{"compound": "6H-zinc monosulfide", "system": "-3% [0001] uniaxial strain", "measured": "unstrained ZnS (8-layer polytype, P63mc): volume 19.71 Å³/atom (diffraction)", "method": "LDA", "mean atomic volume [Å^3/atom]": 18.2}
{"compound": "hexagonal LiAg3", "space_group": "P63/mmc, hexagonal", "system": "biaxial ε∥ = +2%, (0001) plane", "method": "PBE+D3(BJ)-ATM", "electronic density of states at the Fermi level N(EF) [states/eV per atom]": 0.308, "strain energy per atom [meV/atom]": 4.906, "mean biaxial stress (tension positive) [GPa]": 2.403}
{"compound": "orthorhombic Pb3Si5Ge8", "space_group": "Pmm2, orthorhombic", "system": "in the unit cell of Sn3Si5Ge8", "method": "GGA-PBE", "N(E) within ~0.4 eV of EF [states/eV per atom]": 0.128}
{"compound": "monoclinic ordered NiGe0.375Si0.625", "space_group": "Pm, monoclinic", "method": "PET-OMat-S (machine-learned potential)", "ΔHf [eV atom⁻¹]": -0.39}
{"compound": "cubic Pb2SnTiO6", "space_group": "Fm-3m, cubic", "system": "-2.25% biaxial strain parallel to (001), zero out-of-plane strain", "method": "PET-MAD-S 1.6 (machine-learned potential)", "strain energy per atom [meV/atom]": 18.27, "mean biaxial stress (tension positive) [GPa]": -10.75}
{"compound": "tetragonal MnFe6Pt", "space_group": "P4/mmm, tetragonal", "system": "-1% [110] uniaxial strain", "method": "GGA-PBEsol", "mean atomic volume [Å^3/atom]": 11.7}
{"compound": "trigonal MnVPSb", "space_group": "P3m1, trigonal", "system": "under an applied pressure of 2 GPa", "method": "LDA", "N(E) within ~0.2 eV of EF [states/eV per atom]": 0.634, "⟨vF⟩ [10⁵ m/s]": 2.137, "degree of spin polarisation around EF [%]": -16.58, "maximum atom-resolved spin moment [μB]": 1.783}
{"compound": "orthorhombic Sn2CSi5", "space_group": "Cmm2, orthorhombic", "method": "PET-OMat-S (machine-learned potential)", "shear modulus (VRH average) [GPa]": 43.49, "Hill Young's modulus EH [GPa]": 110.7}
{"compound": "tetragonal BaSrHfNbO6", "space_group": "P4/nmm, tetragonal", "method": "AM05", "remark": "doubtful: it includes the strain energy of another functional's geometry", "ΔHf [eV atom⁻¹]": -3.20}
{"compound": "orthorhombic CoAg3", "space_group": "Pmm2, orthorhombic", "method": "GGA-PBEsol", "longest Co–neighbour distance in the first coordination sphere [Å]": 2.804}
{"compound": "Li2CdTa2O7", "space_group": "I4/mmm", "method": "LAK", "remark": "doubtful", "harmonic average of the effective mass of holes over crystal directions [m_e]": 1.977}
{"compound": "SrCaSn2O6", "space_group": "Fm-3m", "method": "GGA-PBEsol", "remark": "doubtful", "harmonic average of the effective mass of holes over crystal directions [m_e]": 0.989}
{"compound": "rhombohedral Ta2NbN3", "space_group": "R32, rhombohedral", "method": "GGA-PBEsol", "remark": "without LO-TO splitting", "highest-frequency Γ mode without LO–TO splitting [cm⁻¹]": 582}
{"compound": "rhombohedral ordered Ge1.5Si1.5N4", "space_group": "R-3m, rhombohedral", "system": "-2.4% [0001] uniaxial strain", "method": "GGA-PBEsol", "mean atomic volume [Å^3/atom]": 8.9}
{"compound": "monoclinic Al2B3N4Sb", "space_group": "Cm, monoclinic", "method": "PET-OMAD-S (machine-learned potential)", "softest optical mode frequency at q = 0 (negative if unstable) [cm⁻¹]": -26.70}
{"compound": "hexagonal Co2RhNiP2", "space_group": "P-62m, hexagonal", "system": "-1% [0001] uniaxial strain", "method": "GGA-PBE", "maximum atom-resolved spin moment [μB]": 0.392, "strain energy per atom [meV/atom]": 0.179, "uniaxial normal stress (compression negative) [GPa]": -0.675}
{"compound": "orthorhombic ordered Hf0.5Zr0.5MoN2", "space_group": "Pmm2, orthorhombic", "system": "biaxial ε∥ = -2%, (001) plane", "method": "r²SCAN", "longest N–neighbour distance in the first coordination sphere [Å]": 2.237, "strain perpendicular to the (001) plane [%]": 1.281}
{"compound": "trigonal ordered Cd0.875Zn0.125Se", "space_group": "P3m1, trigonal", "method": "PBE+D3(BJ)", "harmonic average of the effective mass of holes over crystal directions [m_e]": 0.196}
{"compound": "monoclinic ordered Ta0.5Nb0.5MoS4", "space_group": "Pm, monoclinic", "system": "-1.2% [010] uniaxial strain", "method": "r²SCAN+D3(BJ)", "longest Ta–neighbour distance in the first coordination sphere [Å]": 2.461, "mean transverse normal strain [%]": 0.217}
{"compound": "Cs3AgO", "space_group": "P63/mmc", "system": "-3% biaxial strain in the (10-10) plane, other dimensions held", "method": "MACE-MPA-0+D3(BJ) (machine-learned potential)", "strain energy per atom [meV/atom]": 6.745, "mean biaxial stress (tension positive) [GPa]": -0.969}
{"compound": "trigonal ordered Mg0.5Zn0.5O", "space_group": "P3m1, trigonal", "method": "PW91", "remark": "doubtful: it includes the strain energy of another functional's geometry", "relative energy vs. the R3m polymorph [meV/atom]": -20.87}
{"compound": "rhombohedral Sb2Te3 (diantimony tritelluride)", "space_group": "R-3m, rhombohedral", "measured": "volume 31.24 Å³/atom (diffraction)", "method": "SevenNet-0+D3(BJ) (machine-learned potential)", "mean atomic volume [Å^3/atom]": 31.3}
{"compound": "trigonal Ag2ScAlO4", "space_group": "P-3m1, trigonal", "method": "r²SCAN", "remark": "without LO-TO splitting", "highest-frequency Γ mode without LO–TO splitting [cm⁻¹]": 730}
{"compound": "Rb2KTaO8", "space_group": "I-42m", "method": "r²SCAN", "remark": "doubtful", "harmonic average of the effective mass of holes over crystal directions [m_e]": 4.296}